Crystal & Space group & Case & Functional & Remark & V/N [Å³ per atom] & measured \\
\hline
SnPtS2Se2 & P2/m & - & PBE+D3(BJ) & - & 21.6 & - \\
Ce3TiO8 & C2/m & - & GGA-PBEsol & - & 12.1 & - \\
PbZnS$_2$ & P3m1, #156 & - & optB86b-vdW & - & 26.0 & - \\
V$_2$MoRu & Fm$\bar{3}$m, #225 & external pressure of 3 GPa & WC & - & 13.5 & - \\
MnN2O6 & Pa-3 & +1% uniaxial strain along [111] & GGA-PBEsol & - & 12.5 & unstrained MnN2O6 (Pa-3): volume = 11.85 Å³/atom (diffraction) \\
HgZn3SeSTe2 & Cm & - & PET-OMat-S (machine-learned potential) & - & 27.3 & - \\
ordered Ge$_{0.5}$Si$_{0.5}$O$_2$ & P2$_1$, #4 & biaxial ε$_∥$ = -2.4%, (100) plane & GGA-PBE & - & 14.7 & - \\
rutile TiO$_2$ & - & biaxial ε$_∥$ = +0.5%, (001) plane & GFN1-xTB (tight binding) & - & 9.3 & unstrained TiO2 (P42/mnm): volume = 10.39 Å³/atom (diffraction) \\
Hf$_2$TaS$_5$Se & P3m1, #156 & uniaxial [1$\bar{1}$00] strain of +3% & PBE+D3(BJ) & - & 21.3 & - \\
layered LCO & R-3m, rhombohedral & - & LDA+U & - & 7.7 & volume = 8.04 Å³/atom (298 K, diffraction) \\
SnO$_2$ & P3$_2$21, #154 & - & RPBE+D3 & - & 17.4 & SnO2 (P42/mnm): volume = 11.91 Å³/atom (diffraction) \\
ordered W$_{0.125}$Mo$_{0.875}$N & P2/m, #10 & uniaxial [100] strain of +1% & MACE-MPA-0 (machine-learned potential) & - & 10.0 & - \\
ScGa & Pm-3m & - & GGA-PBE & - & 18.9 & ScGa (Cmcm): volume = 19.98 Å³/atom (diffraction) \\
orthorhombic PVO$_4$ & Cmcm, #63 & - & r2SCAN+D3(BJ)-ATM & not the ground state & 10.7 & volume = 10.65 Å³/atom (diffraction) \\
GaAl2B2As5 & Imm2 & -3% uniaxial strain along [100] & r²SCAN & - & 18.6 & - \\
ordered Sc$_{0.5}$In$_{0.5}$N & R$\bar{3}$m, #166 & biaxial ε$_∥$ = -0.8%, (0001) plane & PW91 & - & 12.2 & - \\
NbV & Pm$\bar{3}$m, #221 & - & MACE-MPA-0 (machine-learned potential) & - & 15.7 & - \\
NaSbF$_6$ & Fm$\bar{3}$m, #225 & - & AM05 & - & 18.7 & volume = 17.13 Å³/atom (diffraction) \\
KZnCoF$_6$ & C2/m, #12 & - & PBE+U & - & 15.5 & - \\
ordered ZrGe$_{0.5}$Si$_{0.5}$S & P$\bar{4}$m2, #115 & biaxial ε$_∥$ = -1.6%, (001) plane & PET-OMat-S (machine-learned potential) & - & 17.2 & - \\
GaP & R-3m & - & DFT-LDA & - & 20.1 & GaP (F-43m): volume = 20.24 Å³/atom (diffraction) \\
KSnS$_2$ & R$\bar{3}$m, #166 & uniaxial [0001] strain of +3% & GGA-PBEsol & - & 25.1 & unstrained KSnS2 (R-3m): volume = 24.89 Å³/atom (diffraction) \\
SrCuP & P6$_3$/mmc, #194 & - & GGA-PBE & - & 21.2 & - \\
NiSi & F$\bar{4}$3m, #216 & external pressure of 12 GPa & RPBE & - & 15.7 & NiSi (Pnma) at ambient pressure: volume = 12.09 Å³/atom (diffraction) \\